Simulation summary

V2CB, (110) film, about 8 Å thick ({100} on the underlying cubic axes); PBE; unit cell dimension a: 4.211 Å; b: 4.229 Å; mean nearest-neighbor separation: 2.045 Å; separation of the outermost nuclei along the surface normal: 6.576 Å
HfTi2N3 (P-3m1); PET-OMAD-S (machine-learned potential); minimum optical phonon frequency ω_min at the Γ point (imaginary modes negative): 139.7 1/cm
MgHgSe2 (No. 160), (11-20) facet, 4.3 Å film; r²SCAN+D3(BJ); IP: 6.13 eV
Pb3GeSi3C5 (No. 156), Va_Si^{×} center (site 3 of 3), 36-atom cell; r2SCAN (remark: doubtful); total spin magnetic moment of the cell: 0.500 Bohr magnetons; highest spin moment of any atom: 0.034 Bohr magnetons
D022 VNi3; PBE; density of states within about 0.4 eV of the Fermi energy: 0.883 states/eV per atom
Cu4OS (No. 215); PBEsol (remark: doubtful); total (electronic + ionic) dielectric constant: 10.0
Co2Sb (No. 129); PBEsol; minimum optical phonon frequency ω_min at the Γ point (imaginary modes negative): 101.1 1/cm
SnGeSe2 (Pmc21), sheet, 5 layers; rVV10; mean nearest-neighbor separation: 2.681 Å; separation of the outermost nuclei along the surface normal: 25.90 Å; avg. interlayer spacing: 5.765 Å
zinc-blende AlAs (F-43m), neutral As vacancy, 32-atom cell; PBE+D3(BJ); highest spin moment of any atom: 0.037 Bohr magnetons
TeO2 (No. 96), (001) facet, 7.4 Å film; HSE06@PBE; calculated E_g^dir: 4.495 eV [expt.: bulk TeO2 (alpha-TeO2 (paratellurite), P41212): smallest direct gap 3.79 eV (powder, diffuse reflectance spectroscopy)]
Sn2GeSi3N8 (R3m); PBEsol; C33: 505.0 GPa; C44: 138.9 GPa; ν (Hill average): 0.232; theoretical Vickers hardness (H_v, empirical model): 22.86 GPa; longitudinal sound speed in the polycrystalline material: 8.568 km s⁻¹; aggregate shear-wave velocity V_S: 5.060 km s⁻¹
TiN, O_N center, 1 in 16; PBE; density of states within about 0.4 eV of the Fermi energy: 0.398 states/eV per atom